Calculated properties

CrSi4P4 [No. 1] by PBEsol → electronic DOS in a window of about ±0.4 eV centered on the Fermi energy 0.225 states/eV per atom, spin polarization ratio near the Fermi energy -83.87 %, largest atomic spin magnetic moment 1.792 μB
Hf2TiSnTe6S2 [No. 10] by SOGGA → electronic DOS in a window of about ±0.4 eV centered on the Fermi energy 0.382 states/eV per atom
La2Pt8P [No. 8], neutral Pt vacancy (site 5 of 5), 33-atom simulation cell by PBEsol → electronic DOS in a window of about ±0.4 eV centered on the Fermi energy 0.470 states/eV per atom
Mg9LaY2 [No. 166], K at the La position, 1-in-4 replacement by PBEsol → electronic DOS in a window of about ±0.4 eV centered on the Fermi energy 0.883 states/eV per atom
PdSn5 [No. 69], Co at the Pd position, 1-in-4 replacement by BEEF-vdW → electronic DOS in a window of about ±0.4 eV centered on the Fermi energy 0.513 states/eV per atom
NbSnPt2S8 [No. 12], neutral S vacancy (site 3 of 4), 24-atom simulation cell by TM → electronic DOS in a window of about ±0.4 eV centered on the Fermi energy 0.324 states/eV per atom
YCo2Si2 [No. 139], Fe at the Co position, 25% Fe doping by r2SCAN+rVV10 → electronic DOS in a window of about ±0.4 eV centered on the Fermi energy 0.473 states/eV per atom
NbCo7 [Fm-3m] by PBEsol → electronic DOS in a window of about ±0.4 eV centered on the Fermi energy 1.216 states/eV per atom, spin polarization ratio near the Fermi energy -37.35 %, largest atomic spin magnetic moment 1.727 μB
SrIr2Zn [No. 166] by HSEsol → electronic DOS in a window of about ±0.4 eV centered on the Fermi energy 0.484 states/eV per atom
Ir3Ni5 [No. 65], neutral Ir vacancy (next to 2 Ir and 10 Ni), 32-atom simulation cell by r2SCAN+rVV10 → electronic DOS in a window of about ±0.4 eV centered on the Fermi energy 1.455 states/eV per atom
V2MoAl [No. 131], Ta at the Mo position, 1-in-8 replacement by r2SCAN+rVV10 → electronic DOS in a window of about ±0.4 eV centered on the Fermi energy 1.141 states/eV per atom
Sr2Zn4AlSn3 [No. 115], Na at the Sr position, 1-in-8 replacement by PBEsol → electronic DOS in a window of about ±0.4 eV centered on the Fermi energy 0.249 states/eV per atom
double perovskite MgLa2IrO6 by r2SCAN → electronic DOS in a window of about ±0.4 eV centered on the Fermi energy 0.311 states/eV per atom, spin polarization ratio near the Fermi energy -59.41 %, largest atomic spin magnetic moment 0.535 μB [measured: ordered moment = 0.6 μB (for Ir, new refinement of earlier neutron powder data)]
Mg9In2Al [P4/mmm], Ga substituting for Mg (site 1 of 4), 1 in 36 by optB88-vdW → electronic DOS in a window of about ±0.4 eV centered on the Fermi energy 0.395 states/eV per atom
Ge3BiGaTe6 [No. 8], neutral Te vacancy (site 1 of 6), 33-atom simulation cell by LDA → electronic DOS in a window of about ±0.4 eV centered on the Fermi energy 0.344 states/eV per atom
Ag5Te2Se [No. 15] by PBEsol → electronic DOS in a window of about ±0.4 eV centered on the Fermi energy 0.339 states/eV per atom
In3N2As [No. 8], neutral In vacancy (site 6 of 6), 36-atom simulation cell by r2SCAN+D4 → electronic DOS in a window of about ±0.4 eV centered on the Fermi energy 0.105 states/eV per atom
Ca2ScAg3 [No. 123], Pd at the Ag position (13-fold site), 16.7% Pd doping by r2SCAN (remark: doubtful: the k-mesh, or the interpolation on it, may be too coarse) → electronic DOS in a window of about ±0.4 eV centered on the Fermi energy 0.627 states/eV per atom
Zr5Ta3Rh [Imm2] by HSE06 → electronic DOS in a window of about ±0.4 eV centered on the Fermi energy 1.027 states/eV per atom, ΔH_mix relative to Zr8Rh (I4/mmm) and Ta8Rh (I4/mmm) 114.0 meV atom⁻¹
PtCoO2 delafossite, Si at the Co position, 1-in-7 replacement by PBEsol → electronic DOS in a window of about ±0.4 eV centered on the Fermi energy 0.413 states/eV per atom
CuSbTe [No. 198], Se at the Te position, 1-in-8 replacement by PBEsol → electronic DOS in a window of about ±0.4 eV centered on the Fermi energy 0.458 states/eV per atom
awaruite (Ni3Fe), Hf at the Ni position, 1-in-24 replacement by optB88-vdW → electronic DOS in a window of about ±0.4 eV centered on the Fermi energy 0.904 states/eV per atom, spin polarization ratio near the Fermi energy -57.00 %, largest atomic spin magnetic moment 2.768 μB
Nb6WAl [No. 200], neutral Al-on-W antisite defect, 32-atom simulation cell by r2SCAN+D3(BJ) → electronic DOS in a window of about ±0.4 eV centered on the Fermi energy 0.850 states/eV per atom
LaAuZnAs2 [P3m1], neutral Zn vacancy, 45-atom cell by HSE06 → electronic DOS in a window of about ±0.4 eV centered on the Fermi energy 0.135 states/eV per atom